Computed values

Compound; Space group; System; Method; Remark; Result; measured
Ca6N2SbAs; Fm-3m; neutral Ca interstitial, 30-atom cell; PBE; doubtful: the moment doesn't fit the electron count, so bands are partly filled on this k-mesh; "calculated widest gap near the Fermi level 0.740 eV; calculated gap between filled and empty levels 0.000 eV"; -
zinc metasilicate; Ibam, no. 72; indium substitutional on silicon, 25% In substitution; HSE06; -; "calculated widest gap near the Fermi level 3.403 eV; calculated gap between filled and empty levels 0.614 eV; net spin moment of the cell 1 μB; largest spin moment on one atom 0.367 μB"; -
wurtzite boron nitride; -; phosphorus substitutional on nitrogen, substitution level 1/18; HSE06@PBE; -; "calculated widest gap near the Fermi level 5.456 eV; calculated gap between filled and empty levels 5.456 eV"; undoped BN (hexagonal, P63/mmc): band gap 5.9 eV (direct)
ordered Si0.5Ge0.5; R-3m, no. 166; tin substitutional on germanium (next to 4 Ge), substitution level 1/16; GFN1-xTB (tight binding); -; "calculated widest gap near the Fermi level 0.251 eV; calculated gap between filled and empty levels 0.251 eV"; Si0.5Ge0.5 (alloy, amorphous): optical gap 1.43 eV (film, hydrogenated a-Si,Ge:H, about 50 at.% Ge, magnetron sputtered, Tauc plot)
zinc blende gallium(III) phosphide; -; neutral gallium self-interstitial, periodic cell with 32 atoms; r2SCAN; -; "calculated widest gap near the Fermi level 0.840 eV; calculated gap between filled and empty levels 0.000 eV"; undoped GaP (zinc blende, F-43m): band gap 2.34 eV (10 K)
germanium carbide; P3m1, no. 156; -; GFN1-xTB (tight binding); -; "calculated widest gap near the Fermi level 3.014 eV; calculated gap between filled and empty levels 3.014 eV"; -
PdPtSe2S2; P-1, no. 2; neutral antisite selenium on the platinum sublattice (site 2 of 2), periodic cell with 24 atoms; rev-vdW-DF2; -; "calculated widest gap near the Fermi level 0.243 eV; calculated gap between filled and empty levels 0.243 eV"; -
ordered Sn0.5Ge0.25Si0.25O2; I-4, no. 82; neutral tin vacancy (8-fold site), periodic cell with 24 atoms; PBE+D3(BJ); -; "calculated widest gap near the Fermi level 1.461 eV; calculated gap between filled and empty levels 0.000 eV"; -